Simulation summary

formula & space group & measured & method & bulk modulus [GPa] \\
\hline
rhombohedral Cl6HgNa2Pb & R3 & - & PET-MAD-S 1.6 (machine-learned potential) & 27 \\
trigonal Ag2MgPd3 & P-3m1 & - & PBEsol & 140 \\
rhombohedral AuCTi2 & R3m & - & PET-OMAD-S (machine-learned potential) & 159 \\
hexagonal close-packed Os & - & bulk modulus 426 GPa & r2SCAN & 437 \\
rock-salt AgBr & Fm-3m & bulk modulus 43.81 GPa (195 K) & r2SCAN & 46 \\
trigonal S2SeSr3 & P-3m1 & - & PET-OMat-S (machine-learned potential) & 45 \\
orthorhombic ordered Sn0.5Si0.5PbO4 & Cmmm & - & PBEsol & 176 \\
monoclinic Al2Ga2O8Si & C2/m & - & PBEsol & 181 \\
cubic Mo2WZr & Fm-3m & - & PBEsol & 232 \\
monoclinic AlGaInN4Y & Pm & - & HISS & 161 \\
tetragonal AgNiPtZn & I-4m2 & - & PBEsol & 181 \\
triclinic AuGeLiS2Se2Sr & P1 & - & SevenNet-l3i5 (machine-learned potential) & 25 \\
ZrHf3CN3 & Amm2 & - & PET-OMAD-S (machine-learned potential) & 250 \\
tetragonal C3Hf2Mo2 & I4/mmm & - & SevenNet-0 (machine-learned potential) & 226 \\
tetragonal C2N2Ti3V & P4/mmm & - & PBEsol & 298 \\
BaSr3ZnCd & Amm2 & - & PET-MAD-S 1.6 (machine-learned potential) & 17 \\
tetragonal AgBeCuGeTe4 & I-4 & - & PBEsol & 55 \\
rhombohedral Ag5W & R32 & - & HISS & 125 \\
monoclinic As4O5 & P2_1/m & - & rVV10 & 16 \\
tetragonal AlPd2Pt & P4/mmm & - & PET-OMAD-S (machine-learned potential) & 195 \\
orthorhombic Al2V & Cmmm & - & HSE12s & 135 \\
ZrPtSSe3 & Pm & - & rVV10 & 40 \\
monoclinic ordered In0.5Ga0.5N & Cm & - & PBEsol & 156 \\
La2Co2GeSi & P4mm & - & MACE-MPA-0 (machine-learned potential) & 51 \\